DFT results

hybrid DFT (HSE06) gives VCsOBr4 (space group C2, no. 5) a theoretical band gap Eg of 1.86 eV.

GW (G0W0@r²SCAN) predicts that V3Sc2O8 (space group P-1, no. 2) has a theoretical band gap Eg of 1.44 eV.

As measured, IrSb2 (P21/c) has a band gap of 0.98 eV (polycrystal, from high-temperature transport measurements). DFT (r2SCAN) gives IrSb2 (space group Pnnm, no. 58) a theoretical band gap Eg of 0.00 eV.

hybrid DFT (HSE06) gives CeKCs2Cl6 (space group Fm-3m, no. 225) a theoretical band gap Eg of 4.74 eV.

hybrid DFT (HSE06) predicts that NH4TiOF3 (space group Pma2, no. 28) has a theoretical band gap Eg of 4.56 eV.

hybrid DFT (HSE06) gives Ag6TeO8 (space group R-3, no. 148) a theoretical band gap Eg of 0.67 eV.

r²SCAN+rVV10 gives Ba4GeSeBr2 (space group P2/m, no. 10) a theoretical band gap Eg of 0.00 eV.

DFT (r2SCAN) gives Cr5As4 (space group I4/m, no. 87) a theoretical band gap Eg of 0.00 eV.

DFT (r2SCAN) gives PbCdF6 (space group R-3) a theoretical band gap Eg of 3.06 eV.

r²SCAN+rVV10 gives C10H20N2O3 (space group P1) a theoretical band gap Eg of 5.38 eV.

hybrid DFT (HSE06) gives Ga4MnHgS8 (space group P-4, no. 81) a theoretical band gap Eg of 2.94 eV.

r²SCAN+rVV10 predicts that C8H9BrO2 (space group Pnma, no. 62) has a theoretical band gap Eg of 3.73 eV.

DFT (r2SCAN) gives Hf4V2In5 (space group P2/m) a theoretical band gap Eg of 0.00 eV.

r²SCAN+rVV10 gives C12H10Br2N2 (space group P21/c) a theoretical band gap Eg of 3.13 eV.

DFT (r2SCAN) predicts that Zr2AgAl (space group I4/mmm) has a theoretical band gap Eg of 0.00 eV.

hybrid DFT (HSE06) gives Ca4PS2Cl (space group I4/mmm, no. 139) a theoretical band gap Eg of 2.34 eV.